Calculated properties

We ran GGA-PBE on cubic perovskite BaMoO3 in No. 221 and found that its ΔHf is -2.39 eV/atom. As measured, it has a formation enthalpy of -1228 kJ/mol (cubic perovskite, powder, 298.15 K, oxygen bomb calorimetry).
We ran GGA-PBE on ordered GaTe0.5S0.5 in No. 166 and found that its ΔHf is -0.33 eV/atom.
We ran r²SCAN on AuCu4In3 in No. 187 and found that its ΔHf is 0.19 eV/atom.
We ran r2SCAN+D3(BJ)-ATM on AgCd2CCl in Imma (Cm order) and found that its ΔHf is 0.16 eV/atom.
When CrReS4 in No. 10 is calculated with GGA-PBEsol, the ΔHf is -0.55 eV/atom.
We ran vdW-DF-C09 on TiNiAl2 in No. 26 (remark: doubtful: it includes the strain energy of another functional's geometry) and found that its ΔHf is -0.33 eV/atom.
We ran GGA-PBEsol on B11 ZrAg in P4/nmm and found that its ΔHf is -0.16 eV/atom.
We ran GGA-PBE on ordered Sn0.75Si0.25C in No. 38 (Ima2 ordering) and found that its ΔHf is 0.60 eV/atom.
When ordered Ge1.5Si1.5P4 in No. 6 is calculated with PET-OMat-S (machine-learned potential), the ΔHf is 0.12 eV/atom.
We ran DFT-LDA on AuGaSSe in Pmm2 (remark: doubtful: it includes the strain energy of another functional's geometry) and found that its ΔHf is -0.08 eV/atom.
When AgCdN in No. 194 is calculated with PET-OMat-S (machine-learned potential), the ΔHf is 0.87 eV/atom.
When ErFe9Ge2 in No. 141 is calculated with GGA-PBE, the ΔHf is -0.12 eV/atom.
We ran PBE+U on Li2GdLaSi3 in No. 63 and found that its ΔHf is -0.60 eV/atom.
When HfSnCl8 in No. 3 is calculated with PET-MAD-S 1.6+D3(BJ) (machine-learned potential), the ΔHf is -1.66 eV/atom.
We ran MACE-MPA-0 (machine-learned potential) on ZrMoSi in No. 189 and found that its ΔHf is -0.74 eV/atom.
We ran GGA-PBE on TiSi2C3 in P3m1 (remark: doubtful: it includes the strain energy of another functional's geometry) and found that its ΔHf is 0.44 eV/atom.